Simulation summary

A phosphorus dopant on a copper site (P(Cu)) (site 2 of 2) in kesterite Cu₂ZnGeTe₄ (25% P) was studied in DFT (r2SCAN), where its unit cell dimension a equals 6.370 angstrom, its c lattice constant equals 10.71 angstrom, its average bond length at the dopant site (4 nearest neighbors) equals 2.678 angstrom and its ΔV_atom/V_atom equals -0.527 %.
Within DFT (r2SCAN), an iridium dopant on a ruthenium site (Ir(Ru)) in half-Heusler VRuSb in F4̄3m (1 in 8) is found to have a unit cell dimension a of 6.012 angstrom, an average bond length at the dopant site (8 nearest neighbors) of 2.624 angstrom and a ΔV_atom/V_atom of 0.250 %.
Within DFT (r2SCAN), a vanadium dopant on a tin site in orthorhombic CdSnPSb in I2₁2₁2₁ (1 in 8) is found to have a unit cell dimension a of 6.162 angstrom, a lattice constant b of 6.217 angstrom, a c lattice constant of 12.29 angstrom, an average bond length at the dopant site (4 nearest neighbors) of 2.490 angstrom and a ΔV_atom/V_atom of -1.677 %.
BaIrGaO6 in P312 was studied in DFT (r2SCAN), where its unit cell dimension a equals 5.206 angstrom, its c lattice constant equals 5.630 angstrom, its density equals 6.223 g/cc, its average nearest-neighbor distance ⟨d_NN⟩ equals 1.993 angstrom and its min. internuclear distance equals 1.894 angstrom.
A mercury dopant on a gallium site (Hg(Ga)) in rhombohedral Mn₃GaC in R3̄m (1 in 7) was studied in DFT (r2SCAN), where its unit cell dimension a equals 5.639 angstrom, its c lattice constant equals 6.906 angstrom, its average bond length at the dopant site (12 nearest neighbors) equals 2.876 angstrom and its ΔV_atom/V_atom equals 1.168 %.
Measurements on ZrO2 (P21/c) find a = 5.147, b = 5.205, c = 5.319 Å (powder XRD, on the paper's own axes) and a density of 5.89 g/cm³ (baddeleyite, specific gravity). Within DFT-PBEsol, monoclinic ZrO2 in P21/c is found to have a unit cell dimension a of 5.131 angstrom, a lattice constant b of 5.215 angstrom, a c lattice constant of 5.297 angstrom, a density of 5.856 g/cc, an average nearest-neighbor distance ⟨d_NN⟩ of 2.084 angstrom and a conventional unit cell angle β of 99.58 deg.
Within DFT-PBEsol, tetragonal CaMgLaAg in P4mm is found to have a unit cell dimension a of 3.775 angstrom and a c lattice constant of 7.726 angstrom.
trigonal Ti₂S₃ in P3̄1c was studied in DFT (r2SCAN), where its unit cell dimension a equals 5.949 angstrom and its c lattice constant equals 11.54 angstrom.